First-principles data

Crystal & Symmetry & experimental value & Method & Theoretical band gap [eV] \\
\hline
MgHgSe2 & Pmn21 & - & HSE06 & 1.3 \\
Sr₂FeO₃ & Immm, No. 71 & - & r2SCAN & 1.1 \\
SrCa₂P₂ & P3̄m1, No. 164 & - & TASK & 2.8 \\
CsSb2S4 & P-1 & band gap 2.05 eV (experimental gap quoted from McCarthy and Kanatzidis) & HSE06 with spin-orbit coupling & 1.9 \\
YTh₃ & Pm3̄m, No. 221 & - & r2SCAN & 0.0 \\
NiV₃S₆ & P1̄, No. 2 & - & r2SCAN & 0.0 \\
MgSeO₃ & Pnma, No. 62 & - & HSE06 & 5.6 \\
ZrBi₂H & R3m, No. 160 & - & optB86b-vdW & 0.0 \\
Na₃VO₄ & Pmn2₁, No. 31 & - & r2SCANh & 5.5 \\
LiCaAl3N4 & I41/a & - & HSE06 & 4.3 \\
Ca₂GdRuO₆ & P2₁/c, No. 14 & - & HSE06 & 2.5 \\
HgPo & Fm3̄m, No. 225 & - & HSE06 & 0.0 \\
Sc₂SeS₂ & P3̄m1, No. 164 & - & HSE06+D3 & 1.8 \\
Mg₂Ta₂O₇ & C2/m, No. 12 & - & G0W0 with spin-orbit coupling & 6.6 \\
MgV₂O₅ & Cmcm, No. 63 & - & HSE06 & 3.8 \\
ZnBeO₂ & I4̄2d, No. 122 & - & DD-r2SCANH with spin-orbit coupling & 6.0 \\
Ba3NbAs3O & Pnma & - & DD-r2SCANH with spin-orbit coupling & 1.9 \\
Mn₃FeS₆ & P1, No. 1 & - & HSE06 & 1.7 \\
Sr₃AlO₄F & I4/mcm, No. 140 & - & HSE06 & 6.0 \\
Ti(NO₃)₄ & P2₁/c, No. 14 & - & HSE06 & 4.7 \\
MgTiN₂ & R3̄m, No. 166 & - & HSE06 & 1.3 \\
Sr₄Bi₂O & I4mm, No. 107 & - & HSE06 & 1.4 \\
MgB4 & Pnma & - & GW (G0W0@r2SCAN) & 0.8 \\
K₂MoO₄ & C2/m, No. 12 & - & HSE06 & 5.9 \\